DFT results

Crystal; Space group; System; Functional; Remark; Result; measured
SrGa2Al4; Cmmm; -; TM; -; average DOS within approximately ±0.2 eV of the Fermi level 0.458 states/eV per atom; -
V2S3; R-3c; at 6 GPa; r²SCAN; -; "lattice parameter a 5.588 Å; unit cell dimension c 16.53 Å; volumetric mass density 4.415 g/cm^3; average nearest-neighbour interatomic distance 2.296 Å; shortest center-to-vertex distance in the V coordination polyhedron 2.296 Å; longest V bond length in the first coordination shell 2.356 Å"; V2S3 (phase not stated) at ambient pressure: density = 4.7 g/cm³ (specific gravity)
Pb2ZnO2Br2; C2/m; on the lattice of Pb2ZnO2I2; LDA; -; lowest ω_opt(Γ) (< 0 if imaginary) 50.32 1/cm; -
TaZn5; P-62m; on the lattice of TaAu5; HSE06; -; average DOS within approximately ±0.2 eV of the Fermi level 0.657 states/eV per atom; -
Mg2Ge4TeS2Se3; Cm; -; PBEsol; -; effective mass of electrons 0.21 m_0; -
InTaO4; C2/m; +1.5% uniaxial strain along [010]; PBEsol; without LO-TO splitting; highest-frequency Γ mode without LO–TO splitting 897 1/cm; unstrained InTaO4 (P2/c): highest zone-centre phonon = 829 cm⁻¹ (powder, Raman scattering)
Pt2CuZn; P4/mmm; -; AM05; -; E_f -0.36 eV per atom; -
CuAlTe2; R3m; -; HSE06; -; lowest ω_opt(Γ) (< 0 if imaginary) 42.95 1/cm; -
VNiC; P-62m; -; r²SCAN; -; E_f -0.15 eV per atom; -
CsCl-type CoSi; Pm-3m; -; PBEsol; -; E_f -0.53 eV per atom; CoSi (P213): formation enthalpy = -100 kJ/mol (298 K)
LaAuS3; P21/m; -; r²SCAN; -; mean atomic volume 25.2 Å3/atom; -
Fr2MnCdBrCl5; Cm; -; r²SCAN; -; E_f -1.82 eV per atom; -
Ba4SbTe2Br; I4/mmm; -; SevenNet-l3i5 (machine-learned potential); -; E_f -1.70 eV per atom; -
VMoSi3Ge; Cm; +1.5% biaxial strain in the (100) plane; r2SCAN+SOC; -; mean atomic volume 13.8 Å3/atom; -
ZrSe; P63mc; -; r²SCAN; -; mean atomic volume 24.2 Å3/atom; -
MoPt3; R-3m; -; r²SCAN; -; "volumetric mass density 18.50 g/cm^3; average nearest-neighbour interatomic distance 2.739 Å; lattice parameter a 2.771 Å; unit cell dimension c 27.58 Å; ⟨d_NN⟩ (Pt site, 12-fold coordination) 2.798 Å"; -
Sc6Sn2O; Fm-3m; -; mBEEF; -; mean atomic volume 20.0 Å3/atom; -
CdIn2GeO6; R3; -; rMS-RPBEl; doubtful; orientationally averaged effective hole mass (harmonic average) 2.067 m_0; -
LiAgIn2Te4; I-4; -; r²SCAN; doubtful; total (electronic + ionic) dielectric constant 10.3; -
In3Ga2B2As7; R3m; -; PBEsol; -; theoretical bandgap 0.00 eV; -
Rb2Ag2TiSe4; C222; -; r²SCAN; -; "volumetric mass density 4.730 g/cm^3; average nearest-neighbour interatomic distance 2.723 Å; lattice parameter a 6.200 Å; b-axis length 13.80 Å; unit cell dimension c 6.159 Å; ⟨d_NN⟩ (Rb site, 18-fold coordination) 3.970 Å"; -
KYIn2I2Cl4; P1; -; BEEF-vdW; doubtful: the cell and its end members may not have kept one structure; ΔH_mix relative to KYIn2Cl6 (R3) and KYIn2I6 (R3) 4.267 meV atom⁻¹; -
1T-SnSe2; P-3m1; +1.5% shear strain between [11-20] and [1-100]; rVV10; without LO-TO splitting; highest-frequency Γ mode without LO–TO splitting 221 1/cm; -
CdZn3TeSe3; Pm; -; HSE06; -; "volumetric mass density 5.388 g/cm^3; average nearest-neighbour interatomic distance 2.522 Å; lattice parameter a 5.915 Å; b-axis length 4.186 Å; unit cell dimension c 8.379 Å; conventional-cell β 90.19 deg"; -
CdBeZn2O4; I-42m; -; r2SCAN+rVV10; -; E_f -1.85 eV per atom; -
LuInC3N6; R3; -; SCAN+rVV10; doubtful: the cell isn't fully relaxed; mean atomic volume 14.2 Å3/atom; -
Nb2W3Al; R-3m; -; PET-OMat-S (machine-learned potential); -; lowest ω_opt(Γ) (< 0 if imaginary) 99.11 1/cm; -
TiPt2In; Fm-3m; -; PBEsol; -; E_f -0.66 eV per atom; -
V2MoCr; Fm-3m; +1.5% uniaxial strain along [110]; r2SCAN-L; -; theoretical bandgap 0.00 eV; -
Rb3Al2GaBi3H3; R3; -; SevenNet-0+D3(BJ) (machine-learned potential); -; mean atomic volume 28.6 Å3/atom; -
SrSnF6; R-3m; -; r2SCAN0; -; theoretical bandgap 8.59 eV; -
BiTe; Fm-3m; -; SCAN; -; mean atomic volume 33.2 Å3/atom; volume = 33.85 Å³/atom (diffraction)